orthorhombic Al2As2Ga3P3 (No. 44) by PET-MAD-S 1.6 (machine-learned potential) -> V/N 21.3 Å³/atom
β-InSe, biaxial ε∥ = -3%, (0001) plane by PBE+D3 -> calculated Eg^dir 0.803 eV; vs experimental value: unstrained InSe (P63/mmc): band gap 1.27 eV (300 K, optical absorption)
orthorhombic EuNi3C (europium nickel carbide) (No. 74) by PBE+U -> lattice parameter a 4.887 Å, b 7.032 Å, unit-cell parameter c 8.155 Å
tetragonal PbF4 (lead fluoride) (No. 139), lattice fixed to that of SnF4 by PBE+D3(BJ) -> average nearest-neighbor distance 2.034 Å, mean distance d_avg of the 6 nearest atoms from the Pb site 2.050 Å
BiSbSTe2, sheet by PW91 -> calculated VBM–CBM gap 0.85 eV
MnRh2O4 (Fd-3m) by PBE (remark: doubtful) -> directional harmonic mean hole mass ⟨1/mh*⟩⁻¹ 2.029 m0
orthorhombic FeS2, ε_[001] = +1.6%, uniaxial by r²SCAN -> directional harmonic mean hole mass ⟨1/mh*⟩⁻¹ 0.917 m0, strain energy per atom 2.650 meV atom⁻¹, uniaxial stress σ (positive in tension) 4.307 GPa
tetragonal Ir-Pt-Co-Al compound IrPtCoAl3 (No. 99), ε_[100] = +1.6%, uniaxial by PBEsol -> calculated VBM–CBM gap 0.00 eV